Q: What does r²SCAN+D3(BJ) give for ordered AlTe0.25Se0.25S0.5 in No. 160 (remark: without LO-TO splitting)?
A: The highest-frequency Γ mode without LO–TO splitting is 471 1/cm.

Q: What does GGA-PBEsol give for SrPb3O4 in No. 107 (remark: doubtful: it relaxed to a cell whose proportions differ from the given one's by over 8%; without LO-TO splitting)?
A: The highest-frequency Γ mode without LO–TO splitting is 464 1/cm.

Task: estimate the SOGGA result for ordered Mg0.25Hg0.75Se0.25Te0.75 in No. 160 (ε_biax = +0.8% in the (0001) plane) (remark: without LO-TO splitting).
Answer: highest-frequency Γ mode without LO–TO splitting 256 1/cm

Task: estimate the LDA result for In2AlNSb2 in No. 119 (remark: without LO-TO splitting).
Answer: highest-frequency Γ mode without LO–TO splitting 365 1/cm

Task: estimate the MACE-MPA-0 (machine-learned potential) result for B2 CoGa in No. 221 (ε_biax = +2% in the (111) plane) (remark: without LO-TO splitting).
Answer: highest-frequency Γ mode without LO–TO splitting 218 1/cm

Q: What does GGA-PBEsol give for Y2In in No. 194 (remark: without LO-TO splitting)?
A: The highest-frequency Γ mode without LO–TO splitting is 168 1/cm.

Task: estimate the PET-OMat-S (machine-learned potential) result for Ca3NbN3 in No. 63 (remark: without LO-TO splitting).
Answer: highest-frequency Γ mode without LO–TO splitting 747 1/cm

Q: What does r²SCAN give for InAl2N3 in No. 44 (remark: without LO-TO splitting)?
A: The highest-frequency Γ mode without LO–TO splitting is 736 1/cm.

Task: estimate the r²SCAN+D3(BJ) result for N in No. 20 (at a pressure of 2 GPa) (remark: without LO-TO splitting).
Answer: highest-frequency Γ mode without LO–TO splitting 2419 1/cm
Measurements on N2 (Pa-3) at ambient pressure find a highest zone-centre phonon of 2328 cm⁻¹ (Raman).

Q: What does GGA-PBEsol give for CdB2GeO6 in No. 148 (remark: without LO-TO splitting)?
A: The highest-frequency Γ mode without LO–TO splitting is 1226 1/cm.

Q: What does r²SCAN give for half-Heusler MnCoTe (under uniaxial strain of -3% in the [111] direction) (remark: without LO-TO splitting)?
A: The highest-frequency Γ mode without LO–TO splitting is 259 1/cm.

Task: estimate the GGA-PBEsol result for Pb2BiInS5 in No. 36 (remark: without LO-TO splitting).
Answer: highest-frequency Γ mode without LO–TO splitting 343 1/cm

Q: What does LDA give for RbAlSi in No. 194 (remark: without LO-TO splitting)?
A: The highest-frequency Γ mode without LO–TO splitting is 444 1/cm.

Task: estimate the r²SCAN result for Sr2CdO3 in No. 164 (remark: without LO-TO splitting).
Answer: highest-frequency Γ mode without LO–TO splitting 450 1/cm

Q: What does MACE-MPA-0 (machine-learned potential) give for HfAg2Au in No. 139 (remark: without LO-TO splitting)?
A: The highest-frequency Γ mode without LO–TO splitting is 149 1/cm.

Q: What does PET-OMAD-S (machine-learned potential) give for Ba2Zn2Sb2O in P63/mmc (remark: without LO-TO splitting)?
A: The highest-frequency Γ mode without LO–TO splitting is 451 1/cm.

Q: What does MACE-MPA-0 (machine-learned potential) give for RhPt5 in No. 65 (+3% (010) biaxial strain, out-of-plane dimension fixed) (remark: without LO-TO splitting)?
A: The highest-frequency Γ mode without LO–TO splitting is 157 1/cm.

Task: estimate the r²SCAN+D3(BJ) result for La3N2 in No. 166 (remark: without LO-TO splitting).
Answer: highest-frequency Γ mode without LO–TO splitting 335 1/cm

Task: estimate the PET-MAD-S 1.6 (machine-learned potential) result for ordered AlP0.5As0.25Sb0.25 in No. 25 (remark: without LO-TO splitting).
Answer: highest-frequency Γ mode without LO–TO splitting 400 1/cm

Q: What does HSE06+D3 give for OF2 in No. 141 (at a pressure of 2 GPa) (remark: without LO-TO splitting)?
A: The highest-frequency Γ mode without LO–TO splitting is 1072 1/cm.

Task: estimate the GGA-PBEsol result for ordered HgS0.75Se0.25 in No. 139 (remark: without LO-TO splitting).
Answer: highest-frequency Γ mode without LO–TO splitting 242 1/cm

Task: estimate the MACE-MPA-0 (machine-learned potential) result for MgRuGa in Cmcm (remark: without LO-TO splitting).
Answer: highest-frequency Γ mode without LO–TO splitting 323 1/cm

Task: estimate the r²SCAN result for MgCd2Zn3Se6 in No. 156 (at the lattice parameters of MgCd2Zn3S6) (remark: without LO-TO splitting).
Answer: highest-frequency Γ mode without LO–TO splitting 383 1/cm

Task: estimate the rev-vdW-DF2 result for BN in P-6m2 (remark: without LO-TO splitting).
Answer: highest-frequency Γ mode without LO–TO splitting 1350 1/cm
In experiments on BN (hexagonal, AA' stacking, P63/mmc), the highest zone-centre phonon is 1366 cm⁻¹ (Raman spectroscopy).

Task: estimate the r²SCAN result for SrPt5 in P6/mmm (+1.2% biaxial strain in the (10-10) plane) (remark: without LO-TO splitting).
Answer: highest-frequency Γ mode without LO–TO splitting 206 1/cm

Task: estimate the GGA-PBEsol result for AlB2N3 in No. 186 (ε_biax = -1% in the (0001) plane) (remark: without LO-TO splitting).
Answer: highest-frequency Γ mode without LO–TO splitting 1244 1/cm

Task: estimate the HSE06 result for Pt2Si in No. 225 (remark: without LO-TO splitting).
Answer: highest-frequency Γ mode without LO–TO splitting 328 1/cm

Q: What does GGA-PBEsol give for BNbO4 in F-43m (remark: without LO-TO splitting)?
A: The highest-frequency Γ mode without LO–TO splitting is 1120 1/cm.

Q: What does GFN1-xTB (tight binding) give for cubic TiS2 in Fd-3m (-0.75% biaxial strain in the (110) plane) (remark: without LO-TO splitting)?
A: The highest-frequency Γ mode without LO–TO splitting is 337 1/cm.

Task: estimate the CHGNet 0.3.0 (machine-learned potential) result for Si3C in No. 164 (under uniaxial strain of +1% in the [11-20] direction) (remark: doubtful: it relaxed to a cell whose proportions differ from the given one's by over 8%; without LO-TO splitting).
Answer: highest-frequency Γ mode without LO–TO splitting 678 1/cm

Task: estimate the SevenNet-0 (machine-learned potential) result for RhSn2 in No. 225 (remark: without LO-TO splitting).
Answer: highest-frequency Γ mode without LO–TO splitting 116 1/cm

Q: What does SevenNet-0 (machine-learned potential) give for ordered Ta0.5Nb1.5CN in No. 156 (remark: without LO-TO splitting)?
A: The highest-frequency Γ mode without LO–TO splitting is 622 1/cm.